Simulation summary

AM05 predicts that AlTiMg2 (P4/mmm) (same cell size and shape as Mg2TiSn) has a density of states N(E) averaged over approximately EF ± 0.2 eV of 0.631 states/eV per atom and a mean Fermi speed of 3.527 10⁵ m/s.
PBEsol+SOC predicts that PtRhWV (Pmmm) (sheared by +4.5% between the [100] and [001] axes) has a density of states N(E) averaged over approximately EF ± 0.2 eV of 0.582 states/eV per atom and a mean Fermi speed of 5.377 10⁵ m/s.
PBEsol gives CoPtO2 (R-3m) (-1.5% equibiaxial strain in (10-10)) (remark: doubtful: the average over energy may be far from the value at the Fermi level itself, and can even change the other way) a density of states N(E) averaged over approximately EF ± 0.2 eV of 0.134 states/eV per atom.
PBEsol+SOC predicts that rock salt indium monoselenide (Fm-3m) has a density of states N(E) averaged over approximately EF ± 0.2 eV of 0.486 states/eV per atom and a mean Fermi speed of 8.719 10⁵ m/s.
vdW-DF-C09 predicts that Al4IrNi2Co (Pmmm) has a density of states N(E) averaged over approximately EF ± 0.2 eV of 0.457 states/eV per atom.
HSE12s+SOC predicts that PtSi2 (Fm-3m) has a density of states N(E) averaged over approximately EF ± 0.2 eV of 0.190 states/eV per atom.
TPSS gives niobium germanium carbide MAX phase a density of states N(E) averaged over approximately EF ± 0.2 eV of 0.392 states/eV per atom.
LDA predicts that SrAu2Sn (R-3m) has a density of states N(E) averaged over approximately EF ± 0.2 eV of 0.402 states/eV per atom and a mean Fermi speed of 8.149 10⁵ m/s.
MS1 gives Sn3Si7 (I-4m2) (-0.5% biaxial strain in the (001) plane) a density of states N(E) averaged over approximately EF ± 0.2 eV of 0.092 states/eV per atom, a strain-induced change in total energy of 0.631 meV/atom and a mean in-plane stress (negative in compression) of -0.748 GPa.
WC predicts that Ag2RuSc3 (P4/mmm) (uniaxial ε_[001] = +2%, ε⊥ = 0) has a density of states N(E) averaged over approximately EF ± 0.2 eV of 0.741 states/eV per atom.
PBEsol+SOC gives CoNiO2 (R-3m) a density of states N(E) averaged over approximately EF ± 0.2 eV of 0.552 states/eV per atom.
r2SCAN predicts that Ti4InMgC2 (P-6m2) has a density of states N(E) averaged over approximately EF ± 0.2 eV of 0.529 states/eV per atom.
r2SCAN predicts that ZnMgTi2La4N2 (I4/mmm) has a density of states N(E) averaged over approximately EF ± 0.2 eV of 0.674 states/eV per atom, a degree of spin polarisation around EF of 29.20 % and a highest spin moment of any atom of 0.739 μ_B.
r2SCAN gives L12 Mn3Ge (Pm-3m) (+1% biaxial strain in the (001) plane) a density of states N(E) averaged over approximately EF ± 0.2 eV of 0.638 states/eV per atom, a mean Fermi speed of 2.952 10⁵ m/s, a degree of spin polarisation around EF of -38.67 %, a highest spin moment of any atom of 3.272 μ_B, a strain-induced change in total energy of 1.676 meV/atom and a mean in-plane stress (negative in compression) of 2.006 GPa. Experiment gives unstrained Mn3Ge (Pm-3m) an ordered moment of 0.87 μB (powder, for Mn, saturation magnetisation per Mn).
SCAN+rVV10 predicts that InB3Sb4 (R3m) (pressure: 10 GPa) has a density of states N(E) averaged over approximately EF ± 0.2 eV of 0.262 states/eV per atom.
WC gives Ru4CrMn3 (Im-3m) a density of states N(E) averaged over approximately EF ± 0.2 eV of 0.821 states/eV per atom, a degree of spin polarisation around EF of 28.72 % and a highest spin moment of any atom of 2.946 μ_B.